{"formula": "cubic hafnium oxide", "sg": "Fm-3m, No. 225", "xc": "PW91", "CBM effective mass [m0]": 0.86}
{"formula": "hexagonal magnesium sulfide (MgS)", "sg": "P63mc, No. 186", "case": "-0.75% equibiaxial strain in (11-20)", "xc": "GGA-PBEsol", "CBM effective mass [m0]": 0.25}
{"formula": "layered lithium cobalt oxide", "case": "+3% equibiaxial strain in (0001)", "xc": "GGA-PBE", "mean atomic volume [A^3/atom]": 8.5, "lab value": "unstrained LiCoO2 (R-3m): volume = 8.04 Å³/atom (298 K, diffraction)"}
{"formula": "BN", "case": "sheet, +1.2% uniaxial strain along a shortest lattice vector", "xc": "LDA", "E_vac − E_CBM [eV]": 1.52}